- Ca2WO5 (C2/c): GGA-PBEsol mean electronic dielectric constant ε∞ 4.621, directionally averaged long-wavelength refractive index 2.150
- Ge5S4Te (R-3m): HISS computed energy gap 0.50 eV
- Be2SSe (I-42d), at 12 GPa: r²SCAN length of lattice vector a 4.833 angstrom, unit-cell parameter c 9.662 angstrom, density 3.798 g/cm^3, mean nearest-neighbour distance 2.068 angstrom, d_min(Be–first shell) 2.042 angstrom, distance from beryllium to the furthest atom in its first coordination sphere 2.146 angstrom
- Cd5STe4 (I-4m2): r²SCAN atomic volume 33.1 Å³/atom
- MgCd4Te5 (I-4m2): DFT-LDA atomic volume 33.5 Å³/atom
- Ba3Bi2Se6 (R-3m): LAK computed energy gap 0.94 eV
- hcp Co, +1.5% shear strain between [1-100] and [0001]: GGA-PBEsol net magnetization 1.58 μ_B/atom [experimental value: unstrained Co (P63/mmc): saturation moment per atom = 1.72 μB (bulk)]
- rhombohedral LaFeO3, at 2.5 GPa: HISS net magnetization 1.00 μ_B/atom [experimental value: LaFeO3 (orthorhombic perovskite, Pnma) at ambient pressure: saturation moment per atom = 0.0088 μB (single crystal, in a saturating field, weak ferromagnetic moment of canted antiferromagnet)]
- LaPd2GeSi (I4mm): HSE B0 120 GPa
- MgHgTe2 (I-42d): r2SCAN+SOC E_form -0.63 eV atom⁻¹
- Pd, +1.6% uniaxial strain along [111]: rSCAN atomic volume 15.0 Å³/atom [experimental value: unstrained Pd (Fm-3m): volume = 14.75 Å³/atom (diffraction)]
- CH3Cl (Cmc2_1), at 6 GPa: rVV10 computed energy gap 5.21 eV
- PdInSn (Cmmm): GGA-PBEsol electronic density of states near the Fermi level (within about 0.2 eV) 0.369 states/eV per atom, isotropic shear modulus μ (Hill approximation) 29.39 GPa, Young's modulus E in the Hill approximation 78.54 GPa, Drude plasma energy ħω_p averaged over directions 5.730 eV, product of resistivity and electron mean free path, averaged over directions 12.94 10⁻¹⁶ Ω m², VRH Poisson's ratio 0.336
- SnPtS3Se (C2/m): r²SCAN length of lattice vector a 12.51 angstrom, unit-cell parameter b 7.275 angstrom, unit-cell parameter c 7.358 angstrom, density 5.884 g/cm^3, mean nearest-neighbour distance 2.448 angstrom, interaxial angle β in the conventional cell 124.5 degrees
- CrSnGe (I4mm): vdW-DF3-opt1 electronic density of states near the Fermi level (within about 0.4 eV) 0.577 states/eV per atom, mixing enthalpy with respect to I4/mmm CrSn2 and I4/mmm CrGe2 6.663 meV atom⁻¹
- V3Ge (P4/mmm): HISS electronic density of states near the Fermi level (within about 0.2 eV) 0.690 states/eV per atom, mean magnitude of the group velocity on the Fermi surface 3.233 10⁵ m/s
- 4Hb-TaS2 (P6_3/mmc), -0.75% biaxial strain in the (11-20) plane: r2SCAN+D3(BJ) min. optical phonon freq. at Γ (imag. as negative) 20.72 cm-1
- Zr2O (P-3m1): GGA-PBEsol electrical resistivity at 300 K 28.4 μΩ cm
- Ge4SSeTe2 (R-3m): r²SCAN min. optical phonon freq. at Γ (imag. as negative) -135.4 cm-1
- BaPdO3 (C2/m): OFR2 atomic volume 14.6 Å³/atom
- W2TiMoSe8 (Pmm2), +0.75% shear strain between [010] and [100]: rVV10 (remark: without LO-TO splitting) top zone-centre optical mode 309 cm-1
- Ga5In3P8 (P3m1): MACE-MPA-0 (machine-learned potential) B0 72 GPa
- SrFe2Sb2 (P-3m1): r²SCAN (remark: doubtful; without LO-TO splitting) top zone-centre optical mode 241 cm-1
- Y3InS6 (R3): SCAN+rVV10 atomic volume 24.3 Å³/atom